When rhombohedral Pb3CdSTe3 in R3m is calculated with DFT (PBEsol) (remark: doubtful), the average high-frequency dielectric constant is 24.50 and the n∞ (orientational average) is 4.950.

We ran DFT (PBEsol) on trigonal LaTiTaO6 in P-31c and found that its average high-frequency dielectric constant is 4.989, its n∞ (orientational average) is 2.234 and its refractive index difference ne − no is -0.230.

When rhombohedral ordered In0.2Ga0.8P in R3m (+2% [0001] uniaxial strain) is calculated with DFT (PBEsol) (remark: doubtful), the average high-frequency dielectric constant is 11.06 and the n∞ (orientational average) is 3.326.

When rhombohedral LaAsO3 in R3m is calculated with HLE16, the average high-frequency dielectric constant is 3.642, the n∞ (orientational average) is 1.909 and the refractive index difference ne − no is -0.189.

We ran DFT (PBEsol) on rhombohedral PbCdSTe in R3m (remark: doubtful) and found that its average high-frequency dielectric constant is 9.432, its mean κ_lat (T = 300 K) is 1.316 W/m·K, its in-plane (⊥ c) lattice thermal conductivity at room temperature is 1.406 W/m·K, its c-axis component of the lattice thermal conductivity tensor at room temperature is 1.134 W/m·K, its isotopically pure lattice thermal conductivity κ_pure at room temperature, averaged over x, y and z is 1.319 W/m·K and its n∞ (orientational average) is 3.071.

When MgCd2SeTe2 in Imm2 is calculated with DFT (PBEsol) (remark: doubtful), the average high-frequency dielectric constant is 7.367 and the n∞ (orientational average) is 2.714.

We ran DFT (PBEsol) on RbNa2P in Fm-3m (remark: doubtful) and found that its average high-frequency dielectric constant is 7.594 and its n∞ (orientational average) is 2.756.

We ran DFT (PBEsol) on Cd5MgS4Te2 in Pmm2 (remark: doubtful) and found that its average high-frequency dielectric constant is 6.888 and its n∞ (orientational average) is 2.624.

We ran DFT (r2SCAN) on monoclinic AgBSe2 in C2/c and found that its average high-frequency dielectric constant is 6.625 and its n∞ (orientational average) is 2.574.

We ran DFT (r2SCAN) on InGaSe2 in P21/m (remark: doubtful) and found that its average high-frequency dielectric constant is 7.695 and its n∞ (orientational average) is 2.774.

We ran r²SCAN+D3(BJ)-ATM on tetragonal ordered In0.75Al0.25P in I-42m ((100)-plane biaxial strain: -0.8%) and found that its average high-frequency dielectric constant is 8.893 and its n∞ (orientational average) is 2.982.

We ran DFT (PBEsol) on monoclinic Li2HfO3 in C2/m and found that its average high-frequency dielectric constant is 3.873 and its n∞ (orientational average) is 1.968.

We ran DFT (PBEsol) on monoclinic ZnCdSn3O8 in Cm (remark: doubtful) and found that its average high-frequency dielectric constant is 4.458 and its n∞ (orientational average) is 2.111.

We ran DFT (PBEsol) on trigonal ordered Rb0.5Na0.5ZnP in P-3m1 (remark: doubtful) and found that its average high-frequency dielectric constant is 8.810, its mean κ_lat (T = 300 K) is 3.376 W/m·K, its in-plane (⊥ c) lattice thermal conductivity at room temperature is 4.584 W/m·K, its c-axis component of the lattice thermal conductivity tensor at room temperature is 0.961 W/m·K, its isotopically pure lattice thermal conductivity κ_pure at room temperature, averaged over x, y and z is 3.474 W/m·K and its n∞ (orientational average) is 2.968.

When Fr4Au4Se3S in Imm2 (at 3 GPa) is calculated with DFT (r2SCAN), the average high-frequency dielectric constant is 4.882 and the n∞ (orientational average) is 2.210.

We ran EV93 on tetragonal RbLiTeO4 in I-4 and found that its average high-frequency dielectric constant is 2.500, its n∞ (orientational average) is 1.581 and its refractive index difference ne − no is 0.018.

We ran DFT (PBEsol) on K2Sn2Se5S in P1 (remark: doubtful) and found that its average high-frequency dielectric constant is 6.829 and its n∞ (orientational average) is 2.613.

We ran DFT (PBEsol) on Zr4Rh4AsP3 in P-43m and found that its average high-frequency dielectric constant is 16.14, its n∞ (orientational average) is 4.018 and its refractive index difference ne − no is 0.000.

When rock-salt BaO in Fm-3m is calculated with DFT-LDA, the average high-frequency dielectric constant is 4.310, the n∞ (orientational average) is 2.076 and the refractive index difference ne − no is 0.000. In experiments on it, the electronic permittivity is 3.83 and the refractive index is 1.98 (rock-salt, at 589 nm).

We ran EV93 on cubic FrKTiCl6 in F-43m and found that its average high-frequency dielectric constant is 3.006, its n∞ (orientational average) is 1.734 and its refractive index difference ne − no is 0.000.

When Mg3CdO4 in Pmmm is calculated with DFT-LDA, the average high-frequency dielectric constant is 3.872 and the n∞ (orientational average) is 1.968.

We ran r²SCAN+D4 on tetragonal K3H2F in I4/mmm and found that its average high-frequency dielectric constant is 2.359, its n∞ (orientational average) is 1.536 and its refractive index difference ne − no is -0.008.

We ran DFT (PBEsol) on monoclinic ordered Sr0.5Ca0.5Cd2Se3 in C2 (remark: doubtful) and found that its average high-frequency dielectric constant is 9.496 and its n∞ (orientational average) is 3.082.

We ran DFT (PBEsol) on orthorhombic ordered CdSe0.75S0.25 in Amm2 (remark: doubtful) and found that its average high-frequency dielectric constant is 6.991 and its n∞ (orientational average) is 2.644. Experiment gives CdSe0.75S0.25 (alloy, P63mc) a refractive index of 2.38 (film, transmission).